DFT results

trigonal Mo1 N2 Ti1(10$\bar{1}$0) slab in P$\bar{3}$m1, 4.9 Å thick film | DFT (PBE) | mean density of states in a window of roughly ±0.2 eV centred on E$_F$: 0.510 states/eV per atom
CuAu-type NiPt | DFT (PBEsol) | mean density of states in a window of roughly ±0.2 eV centred on E$_F$: 1.459 states/eV per atom | average electron speed at the Fermi level: 3.192 10⁵ m/s | near-E$_F$ spin polarization: -51.92 % | maximum site-projected spin moment: 0.761 μ_B [experimental value: Ni0.5Pt0.5 (alloy, Fm-3m): ordered moment 0.28 μB (for Ni, magnetic diffuse neutron scattering)]
hexagonal Co3 Si1(0001) slab in P6$_3$/mmc, 7.8 Å thick film | r2SCAN+rVV10 | mean density of states in a window of roughly ±0.2 eV centred on E$_F$: 1.217 states/eV per atom
bcc Nb(001) slab, 21.5 Å thick film | optB86b-vdW | mean density of states in a window of roughly ±0.2 eV centred on E$_F$: 1.355 states/eV per atom